compound, space group, system, method, remark, result, experimental value
MAX-phase Mo₂GaC, -, "ε_[1-100] = +1%, uniaxial", r²SCAN, -, cell length c 13.02 Å; density 8.548 g cm⁻³; mean NN distance 2.272 Å; min. C–1NN distance 2.113 Å; largest C–ligand distance in the first coordination shell 2.122 Å; mean transverse strain ε_trans -0.274 %, "unstrained Mo2GaC (P63/mmc): a = 3.01, c = 13.18 Å (powder), density = 8.79 g/cm³ (theoretical density from lattice parameters)"
tetragonal AgZn₂AlSe₄, I-42m, -, GGA-PBEsol, doubtful, average electronic part of the relative permittivity 7.538; mean long-wavelength refractive index 2.745, -
tetragonal MgScNS, P4/mmm, -, r²SCAN, -, lowest zone-center optical phonon frequency (negative if imaginary) -208.9 cm^-1, -
triclinic Ga₂SeS, P1, -, r²SCAN+D3(BJ), -, volume per atom 23.1 Å³/atom, -
trigonal TiTa₂CN₂, P-3m1, -, r²SCAN+SOC, -, volume per atom 10.4 Å³/atom, -
BeZnS2, P-4m2, -, PET-MAD-S 1.6 (machine-learned potential), -, "lowest zone-center optical phonon frequency (negative if imaginary) 151.1 cm^-1; κ_l,avg (300 K) 30.62 W m-1 K-1; lattice thermal conductivity perpendicular to the c axis at 300 K 35.34 W m-1 K-1; lattice thermal conductivity parallel to c (300 K) 21.18 W m-1 K-1; direction-averaged lattice contribution to the thermal conductivity at 300 K with every element isotopically pure 33.85 W m-1 K-1", -
hydrogen bromide phase III, Cmc2₁, -, HSE06+D3, -, computed minimum direct band gap 6.044 eV, -
spinel trigermanium tetranitride, -, "ε_[001] = +1%, uniaxial", r²SCAN, -, lowest zone-center optical phonon frequency (negative if imaginary) 151.7 cm^-1, -
orthorhombic NiZnAl, Imma, -, HSE, -, volume per atom 14.9 Å³/atom, -
orthorhombic SrAgZn₂In, Imm2, -, MACE-MPA-0 (machine-learned potential), without LO-TO splitting, highest optical phonon frequency at Γ 147 cm^-1, -
rhombohedral vanadium(IV) sulfide, R-3m, "(0001) biaxial strain, ε_∥ = +1.6%, ε_⊥ = 0", PBEsol+DMFT, -, largest paramagnetic-state d-shell local moment at long times 0.423 μ_B; highest instantaneous on-site magnetic moment of the d electrons 1.829 μ_B; quasiparticle mass enhancement 1.429, -
trigonal Fe₂Co₃Ge, P-3m1, -, SevenNet-l3i5 (machine-learned potential), without LO-TO splitting, highest optical phonon frequency at Γ 262 cm^-1, -
trigonal BeCdHgSe₃, P3m1, -, PET-OMat-S (machine-learned potential), -, E_f -0.42 eV atom⁻¹, -
orthorhombic diantimony pentaselenide, Fdd2, -, GGA-PBEsol, without LO-TO splitting, highest optical phonon frequency at Γ 261 cm^-1, -
tetragonal Ti₈Mo₂NiPt, I4/mmm, -, vdW-DF3-opt2, -, volume per atom 15.4 Å³/atom, -
tetragonal YPt₃Ge, P4mm, -, r²SCAN, -, room-temperature resistivity 18.4 μΩ·cm, -
cubic MgRh₂In, Fm-3m, -, r²SCAN+rVV10, -, E_f -0.59 eV atom⁻¹, -
monoclinic Sb₂STeSe, P2/m, -, r²SCAN+rVV10, -, volume per atom 28.1 Å³/atom, -
monoclinic TiSn₂Se₆, C2/m, -, HISS, -, computed band gap 0.72 eV, -
rhombohedral Zn₅SSe₃Te, R3m, -, vdW-DF3-opt1, -, volume per atom 22.9 Å³/atom, -
orthorhombic Mg₃SSe₂, Immm, -, r²SCAN, -, G_VRH 49.99 GPa; Hill-averaged Young's modulus 121.5 GPa; VRH Poisson's ratio 0.215; longitudinal wave velocity of the polycrystalline aggregate 6.063 km/s; transverse acoustic velocity v_T in polycrystalline form 3.653 km/s, -
In4P2AsSb, P3m1, -2% biaxial strain in the (0001) plane, DFT-LDA, -, volume per atom 26.9 Å³/atom, -
NbHfS4, P-6m2, -, HSE06+D3(BJ), -, E_f -1.42 eV atom⁻¹, -
hexagonal TiPtGe, P-62m, -, r²SCAN, -, E_f -0.81 eV atom⁻¹, -
orthorhombic MgZnO₂, Cmmm, -, rigid-ion Morse (force field), -, volume per atom 12.4 Å³/atom, -
tetragonal YSnAs₂, P4/mmm, -, GGA-PBEsol, -, volume per atom 24.0 Å³/atom, -
wurtzite AlN, P63mc, -3.6% biaxial strain in the (10-10) plane, MEAM (force field), -, strain energy 23.06 meV/atom; mean biaxial stress (tension positive) -9.792 GPa, -
monoclinic NiRhCu₈, P2/m, -, PET-OMat-S (machine-learned potential), -, compression modulus 157 GPa, -
tetragonal SrPbP, P4/nmm, -, MACE-MPA-0 (machine-learned potential), -, elastic stiffness coefficient c44 9.53 GPa; VRH Poisson's ratio 0.290; longitudinal wave velocity of the polycrystalline aggregate 2.967 km/s; transverse acoustic velocity v_T in polycrystalline form 1.613 km/s; Debye characteristic temperature from elastic data 170.7 K, -
CrRh4, I4/m, +1% uniaxial strain along [100], r²SCAN, -, volume per atom 13.7 Å³/atom, -
hexagonal Cd₂TaAlB₈, P6/mmm, -, MS0, -, DOS within ~0.4 eV of E_F 0.180 states/eV per atom, -
seifertite (silicon(IV) oxide), -, -, LDA+U, -, volume per atom 7.6 Å³/atom, SiO2 (P3121): volume = 12.56 Å³/atom (diffraction)